1. AcCd2BiO6 (space group R3), Ag substituting for Cd (site 2 of 2), 1 in 6: r2SCAN+D3(BJ) substitution energy 3.0 eV
2. CdBe3Te4 (space group I-42m): WC (remark: doubtful: it includes the strain energy of another functional's geometry) formation energy -0.3 eV per atom
3. CdZn3Te4 (space group Pmm2): HSE06 computed widest gap near the Fermi level 1.944 eV, computed gap between filled and empty levels 1.944 eV
4. CaIn2S4 (space group I422): PET-MAD-S 1.6+D3(BJ) (machine-learned potential) formation energy -1.2 eV per atom
5. HfNb11 (space group Cmmm): PET-MAD-S 1.6 (machine-learned potential) (remark: without LO-TO splitting) highest zone-center phonon frequency 194 cm⁻¹
6. Yb2O2Se (space group P-3m1): LAK volume 17 Å³ per atom [experiment: volume = 16.41 Å³/atom (diffraction)]
7. HfSSe (space group P1), As_Se (site 1 of 5), 1 out of 10: HISS (remark: doubtful) net spin moment of the cell 1 μB
8. Ti2Cu3Al(010) (space group Cmmm), d_slab = 6.3 Å: AM05 (remark: doubtful: it includes the strain energy of another functional's geometry) surface energy 2.3 J/m²